{"formula": "orthorhombic GaB2As3", "sg": "Cmc2_1", "xc": "DFT-PBEsol", "density [g/cm³]": 5.395, "mean distance to the nearest neighbour [Å]": 2.139, "lattice constant a [Å]": 10.71, "lattice constant b [Å]": 6.190, "lattice constant c [Å]": 5.869, "mean distance from B to its 4 nearest neighbours [Å]": 2.092}
{"formula": "monoclinic Ti3TaNbRu5", "sg": "Pm", "xc": "MACE-MPA-0 (machine-learned potential)", "shear modulus (Hill average) [GPa]": 54.32, "Young's modulus (Hill average) [GPa]": 150.4, "highest zone-centre vibration of the computed cell [cm⁻¹]": 292.0, "energy of mixing from Ti3Nb2Ru5 and Ti3Ta2Ru5 in the P2/m structure [meV/atom]": 1.351, "Poisson's ratio (Hill average)": 0.385, "longitudinal speed of sound in a polycrystal [km/s]": 5.340}
{"formula": "monoclinic HfPtSe2Te2", "sg": "Pm", "xc": "optB88-vdW", "remark": "doubtful: it includes the strain energy of another functional's geometry", "energy of formation [eV per atom]": -0.65}
{"formula": "cubic WO3", "case": "neutral interstitial hydrogen, 32-atom cell, W-rich", "xc": "DFT-PBE", "remark": "doubtful: it includes the strain energy of another functional's geometry", "defect formation energy [eV]": 2.49}
{"formula": "rhombohedral ordered ZnS0.2Se0.8(11-20) surface", "sg": "R3m", "case": "6.0 Å film", "xc": "DFT-PBE", "surface energy [J/m²]": 0.35}
{"formula": "Sn2GeSe6", "sg": "R-3", "case": "sheet, 2 layers", "xc": "PBE+D3(BJ)", "electron affinity [eV]": 5.44}
{"formula": "Cd3SSeTe", "sg": "Imm2", "case": "(100) surface, 4.4 Å film", "xc": "DFT-PBEsol", "remark": "doubtful: it includes the strain energy of another functional's geometry", "surface energy [J/m²]": 0.27}
{"formula": "diamond-cubic Ge", "observed": "shear modulus = 55.3 GPa, Young's modulus = 132 GPa, C11 = 129.2 GPa (single crystal, 273 K, high purity), C12 = 49.4 GPa (298 K), C44 = 67.3 GPa (single crystal, 298 K)", "xc": "DFT-PBE", "density of states within about 0.4 eV of the Fermi level [states/eV per atom]": 0.045, "shear modulus (Hill average) [GPa]": 43.41, "Young's modulus (Hill average) [GPa]": 102.5, "elastic constant C11 [GPa]": 97.45, "elastic constant C12 [GPa]": 31.54, "elastic constant C44 [GPa]": 52.21}
{"formula": "hexagonal Ti2OS2(11-20) surface", "sg": "P-6m2", "case": "5.0 Å film", "xc": "DFT-PBEsol", "mean distance to the nearest neighbour [Å]": 2.136, "distance between the film's outermost nuclei [Å]": 3.688, "shortest distance between two atoms [Å]": 1.804}
{"formula": "ThCr2Si2-type BaNi2As2(100) surface", "case": "8.2 Å film", "xc": "SevenNet-0 (machine-learned potential)", "surface energy [J/m²]": 0.57}
{"formula": "tetragonal Ti3NbN4(100) surface", "sg": "I4/mmm", "case": "6.4 Å film", "xc": "optB88-vdW", "work function [eV]": 3.20}
{"formula": "trigonal ordered GaTe0.75Se0.25", "sg": "P3m1", "case": "neutral tellurium-on-selenium antisite defect, 32-atom cell, from the pure elements", "xc": "DFT (LDA)", "remark": "doubtful: it includes the strain energy of another functional's geometry", "defect formation energy [eV]": 0.25}
{"formula": "CdSn5O6", "sg": "Pmm2", "case": "sheet, 2 layers", "xc": "PBE+D3(BJ)", "remark": "doubtful", "electron affinity [eV]": 3.35}
{"formula": "rhombohedral ordered InTe0.5Se0.5", "sg": "R3m", "xc": "DFT (r2SCAN)", "mean electron mass [electron masses]": 0.07}
{"formula": "monoclinic ordered In0.4Ga0.2Al0.4As(010) surface", "sg": "Cm", "case": "6.3 Å film", "xc": "PET-MAD-S 1.6 (machine-learned potential)", "surface energy [J/m²]": 0.73}
{"formula": "trigonal HfNb3S8", "sg": "P-3m1", "xc": "PBE+D3(BJ)", "lattice constant a [Å]": 6.771, "lattice constant c [Å]": 5.727, "density [g/cm³]": 5.213, "mean distance to the nearest neighbour [Å]": 2.477, "mean spacing of the layers [Å]": 5.727}